We ran PBE on a sheet of W2MoS6 (+4.8% uniaxial strain along a shortest lattice vector) and found that its theoretical energy band gap is 1.49 eV.

We ran GW (G0W0@PBE) on w-BN (space group P63mc) and found that its theoretical energy band gap is 6.79 eV. In the lab, BN (hexagonal, P63/mmc) shows a band gap of 5.9 eV (direct).

When 2H-WSe2 (space group P6_3/mmc) is calculated with LDA, the theoretical energy band gap is 0.83 eV. In experiments on it, the band gap is 1.2 eV (n-type).

We ran LDA on ordered W0.25Mo0.75O3 (space group Pm) and found that its theoretical energy band gap is 1.29 eV.

We ran r2SCAN on Co3 Ni1 Si4 (space group R3) (with the lattice vectors of Co3PdSi4) and found that its theoretical energy band gap is 0.00 eV.

When FeCo2Pt (space group Pmmm) is calculated with LDA, the theoretical energy band gap is 0.00 eV.

When In1 S1 (space group C2/m) is calculated with WC, the theoretical energy band gap is 0.70 eV. As measured, In1 S1 (β, orthorhombic, Pnnm) has a band gap of 2.07 eV (indirect).

When GaAlAsSb (space group Pmm2) (-1% biaxial strain in the (001) plane) is calculated with HSE06@PBE, the theoretical energy band gap is 0.65 eV.

We ran HSE06+D3(BJ) on ordered SnS0.5Se1.5 (space group C2) and found that its theoretical energy band gap is 2.15 eV.

We ran r2SCAN on Ba3HfTi2O9 (space group Amm2) (+1.2% uniaxial strain along [001]) and found that its theoretical energy band gap is 3.05 eV.

We ran PBEsol+D3(BJ) on a two-dimensional crystal of Cd3 Cl18 Pb2 Si1 (with the lattice vectors of Zn3Pb2SiCl18) and found that its theoretical energy band gap is 1.26 eV.

When Ge1 O8 Si2 Sn1 (space group Cmmm) ((001)-plane biaxial strain: -1.6%) is calculated with HSE03, the theoretical energy band gap is 4.01 eV.

We ran HSE06 on a two-dimensional crystal of H1 Si3 (biaxially strained in plane by -1%) and found that its theoretical energy band gap is 1.48 eV.

We ran PBE on Hf3 O8 Si1 (space group Cmmm) and found that its theoretical energy band gap is 2.87 eV.

We ran r2SCAN on Au1 Rh1 Sn2 (space group P-3m1) and found that its theoretical energy band gap is 0.00 eV.

We ran HSE06@PBE on CsCl-type CsBr (at a pressure of 3 GPa) and found that its theoretical energy band gap is 5.85 eV. When CsBr (Pm-3m) at ambient pressure is measured, the band gap is 7.3 eV.